Computed values

Q: What does PET-OMAD-S (machine-learned potential) give for In2Ga3As3Sb2 (R3m)?
A: The K0 is 51 GPa.

Q: What does GGA-PBEsol give for ScTaBi (I4/mmm)?
A: The DOS within ~0.2 eV of EF is 0.653 states/eV per atom.

Task: estimate the HSE06 result for HgBe3S3Te (P3m1).
Answer: theoretical band gap Eg 1.33 eV

Task: estimate the GGA-PBEsol result for Sc3Zr2N4 (R-3m).
Answer: formation energy per atom -1.84 eV atom⁻¹

Q: What does LDA give for a nanosheet of ReMoS4?
A: The theoretical band gap Eg is 0.00 eV.

Q: What does r2SCAN+SOC give for MoFeIr2 (P4/mmm)?
A: The DOS within ~0.2 eV of EF is 0.639 states/eV per atom.

Task: estimate the GGA-PBEsol result for TlGaTe2 (Ama2).
Answer: volume per atom 38.2 Å3/atom
Measurements on TlGaTe2 (I4/mcm) find a volume of 30.48 Å³/atom (diffraction).

Task: estimate the HSE06 result for CdZn4S2Se3 (Imm2).
Answer: formation energy per atom -0.87 eV atom⁻¹

Q: What does r²SCAN give for MnGe2SSe2 (Imm2) (remark: doubtful: the gap is so narrow that the bands may be inverted)?
A: The electron effective mass m* is 0.26 m_e.

Q: What does vdW-DF2 give for CsCl-type PuS?
A: The volume per atom is 23.2 Å3/atom.
Measurements on PuS (Fm-3m) find a volume of 21.27 Å³/atom (diffraction).

Task: estimate the HSE06 result for Sn2Ge6Se6TeS (Imm2).
Answer: theoretical band gap Eg 0.62 eV

Task: estimate the HSE06 result for Ga2Al5P4As3 (R3m) (+1.5% biaxial strain in the (10-10) plane).
Answer: theoretical band gap Eg 1.77 eV

Q: What does HSE06 give for Tl2CuAuI6 (I4/mmm)?
A: The theoretical direct gap Eg,dir is 1.191 eV.

Task: estimate the vdW-DF2 result for CuAlO2 (R3m) (remark: doubtful: it relaxed to a cell whose proportions differ from the given one's by over 8%).
Answer: volume per atom 12.3 Å3/atom
When CuAlO2 (R-3m) is measured, the volume is 10.04 Å³/atom (diffraction).

Q: What does r²SCAN give for Ti7Bi (I4/mmm) ((110) biaxial strain, ε = +3%)?
A: The unit-cell parameter a is 4.110 Å, the c-axis length is 18.00 Å, the mass per unit volume is 5.947 g/cm^3, the avg. NN distance rNN is 2.843 Å, the d_min(Bi–first shell) is 2.842 Å and the largest Bi–ligand distance in the first coordination shell is 3.161 Å.

Task: estimate the HSE06 result for FeGe2 (P4/mmm) (collinear AFM, moments changing sign from one (110) plane to the next).
Answer: DOS within ~0.4 eV of EF 0.369 states/eV per atom and largest atomic spin magnetic moment 2.354 μ_B
Measurements on FeGe2 (tetragonal Al2Cu type, I4/mcm) find an ordered moment of 1.2 μB (for Fe).

Task: estimate the SevenNet-l3i5 (machine-learned potential) result for V2Ni7 (C2/m).
Answer: formation energy per atom -0.13 eV atom⁻¹

Task: estimate the GGA-PBEsol result for UIr2Si2 (I4/mmm).
Answer: unit-cell parameter a 3.991 Å, c-axis length 9.997 Å, mass per unit volume 14.16 g/cm^3 and avg. NN distance rNN 2.501 Å

Q: What does r2SCAN+D3(BJ) give for C8H16N2O8S2 (P-1) (at 2 GPa)?
A: The lattice constant b is 6.264 Å, the c-axis length is 9.915 Å, the mass per unit volume is 1.855 g/cm^3, the avg. NN distance rNN is 1.142 Å, the d_min(N–first shell) is 1.024 Å and the largest N–ligand distance in the first coordination shell is 1.036 Å.
Experiment gives C8H16N2O8S2 (P-1) a = 5.275, b = 6.651, c = 10.44 Å (single crystal, 295 K, single-crystal X-ray diffraction, on the paper's own axes).

Task: estimate the r2SCAN+D3(BJ) result for C4N4O4Si (P2_1/c).
Answer: unit-cell parameter a 10.37 Å, lattice constant b 7.106 Å, c-axis length 9.856 Å, mass per unit volume 1.814 g/cm^3, avg. NN distance rNN 1.215 Å and conventional unit cell angle β 98.39 °

Task: estimate the EV93 result for AuBSe2 (I-42d) (remark: doubtful).
Answer: hole effective mass mh* harmonically averaged over directions 0.321 m_e

Q: What does optB86b-vdW give for C18H16O4S2 (P21/c) (at 2 GPa)?
A: The hole effective mass mh* harmonically averaged over directions is 2.819 m_e.

Q: What does HSE06 give for Cd2HgS2Te (Cm)?
A: The theoretical direct gap Eg,dir is 0.915 eV.

Q: What does PBEsol+SOC give for U2RuGa8 (P4/mmm) (uniaxially strained by +2.4% along [001], zero transverse strain) (remark: not the ground state; doubtful)?
A: The DOS within ~0.4 eV of EF is 1.175 states/eV per atom, the largest atomic spin magnetic moment is 1.196 μ_B and the maximum absolute site-resolved orbital moment m_orb is 1.410 μ_B.

Q: What does MGGAC give for Rb2CuNiCl6 (P-3m1) (+2% biaxial strain in the (0001) plane)?
A: The spin polarisation near the Fermi level is -100 % and the largest atomic spin magnetic moment is 1.651 μ_B.

Task: estimate the r²SCAN result for Mg4CdHgSn2Se8 (Pm) (in the Mg4CdHgZn2Se8 lattice).
Answer: avg. NN distance rNN 2.575 Å and avg. NN distance at the Sn site (4 neighbors) 2.801 Å

Task: estimate the r²SCAN result for B6As5Sb (Pm) (-2% biaxial strain in the (100) plane).
Answer: electron effective mass m* 0.30 m_e

Q: What does r2SCAN+rVV10 give for C2H2N2Se (Pnma)?
A: The electron effective mass m* is 1.60 m_e.

Q: What does GGA-PBEsol give for TiFe4Ir (F-43m) (-1.2% uniaxial strain along [001])?
A: The mass per unit volume is 10.85 g/cm^3, the avg. NN distance rNN is 2.441 Å, the d_min(Ir–first shell) is 2.705 Å, the largest Ir–ligand distance in the first coordination shell is 2.845 Å and the ⟨ε⊥⟩ is 0.403 %.

Task: estimate the r²SCAN result for CdS (P6_3mc).
Answer: hole effective mass mh* harmonically averaged over directions 0.354 m_e
When CdS (wurtzite, zincblende) is measured, the hole mass is 0.8 m_e (300 K).

Task: estimate the SevenNet-l3i5 (machine-learned potential) result for Co3Ni8 (C2/m).
Answer: formation energy per atom -0.01 eV atom⁻¹

Q: What does LDA give for C2H4N2S2 (P2_1/c) (at p = 2 GPa)?
A: The theoretical band gap Eg is 2.00 eV.